Simulation summary

ZrTiSi2 (P2_1/m)
functional: PW91
average DOS within approximately ±0.2 eV of the Fermi level: 0.292 states/eV per atom

CdAs2SnS6, ultrathin sheet
functional: PBEsol
IP: 5.71 eV

dibismuth triselenide, ultrathin sheet
functional: LDA
electron affinity χ: 5.31 eV

TlSe-type thallium indium sulfide
functional: r²SCAN
effective mass of electrons: 0.39 mₑ

Sr3ZnFe2O6 (P4/mmm)
functional: HSE06
largest atomic spin magnetic moment: 3.408 Bohr magnetons

Zn2SnGeN4 (Pc), -1.5% biaxial strain in the (010) plane
functional: PBE
calculated smallest direct gap: 0.742 eV

zirconium disulphide, ultrathin sheet, -0.75% biaxial strain in its plane
functional: LDA
remark: without LO-TO splitting
ω_max(Γ): 351 cm⁻¹

Co4Ag5Sn3 (P3m1)
functional: PBEsol
atomic volume: 15.6 Å³ per atom

tetradymite-type Sb2SeTe2, +1.6% biaxial strain in the (0001) plane
functional: HSEsol
remark: doubtful: the step to a band edge, which was taken from another method's bands, may not hold here
calculated band gap: 0.00 eV
expt.: unstrained Sb2SeTe2 (R-3m): band gap = 0.34 eV (296 K, optical transmission)

thortveitite-type cadmium pyrovanadate, -1.2% biaxial strain in the (001) plane
functional: r²SCAN
a-axis lattice constant: 6.974 angstrom
b-axis lattice constant: 8.954 angstrom
c: 5.068 angstrom
theoretical density: 4.713 g/cm3
average nearest-neighbour interatomic distance: 1.807 angstrom
shortest O–X distance (X in the first shell): 1.703 angstrom
expt.: Cd2V2O7 (C2/m): a = 7.088, b = 9.091, c = 4.963 Å (on the paper's own axes)

InGa2As3 (P3m1), +1.6% biaxial strain in the (10-10) plane, other dimensions held
functional: GFN1-xTB (tight binding)
frequency of the lowest Γ-point optical mode (negative values denote imaginary frequencies): 30.58 cm⁻¹

MgNiO2 (P-3m1)
functional: PBE
remark: doubtful
total-energy difference E − E(ordered P3m1): 38.05 meV/atom

K2Zn3N2Te (P6/mmm)
functional: LDA
a-axis lattice constant: 6.154 angstrom
theoretical density: 3.766 g/cm3
average nearest-neighbour interatomic distance: 2.277 angstrom
shortest Te–X distance (X in the first shell): 3.553 angstrom
longest center-to-vertex distance in the Te coordination polyhedron: 3.553 angstrom

SnSi2O6 (C222), at 2 GPa
functional: LDA
atomic volume: 15.1 Å³ per atom

BiRuFe2O6 (R3)
functional: AM05
average DOS within approximately ±0.2 eV of the Fermi level: 0.519 states/eV per atom
spin polarisation in the vicinity of the Fermi level: -82.53 %
largest atomic spin magnetic moment: 3.367 Bohr magnetons

CoNiSi2 (Pmc21), at 9 GPa
functional: PBE
longest center-to-vertex distance in the Ni coordination polyhedron: 2.688 angstrom
relative volume change: -4.519 %

InBi (P4/nmm), +2.4% uniaxial strain along [001]
functional: PBE+D3(BJ)
frequency of the lowest Γ-point optical mode (negative values denote imaginary frequencies): 50.57 cm⁻¹

Cu2PBr (P3m1)
functional: PBE+D3(BJ)
atomic volume: 18.6 Å³ per atom

auric selenide (Fdd2)
functional: vdW-DF-C09
remark: doubtful: it relaxed to a cell whose proportions differ from the given one's by over 8%
ΔHf: 0.14 eV per atom

LaYAl2O6 (R32), -0.5% uniaxial strain along [0001]
functional: AM05
calculated smallest direct gap: 4.545 eV

B19 WIr
functional: r²SCAN
remark: doubtful
Fermi-surface average of vF: 5.769 10⁵ m/s

InGaAs2 (P3m1)
functional: PET-MAD-S 1.6 (machine-learned potential)
frequency of the lowest Γ-point optical mode (negative values denote imaginary frequencies): 54.09 cm⁻¹

tetragonal chalcocite (dicopper sulfide), +1% uniaxial strain along [110], other dimensions held
functional: PBE0
calculated band gap: 2.38 eV
expt.: unstrained Cu2S (phase not stated): band gap = 1.2 eV (0 K)

TiVO4 (I-4m2)
functional: PET-OMat-S (machine-learned potential)
ΔE (vs. Cm phase): 20.72 meV/atom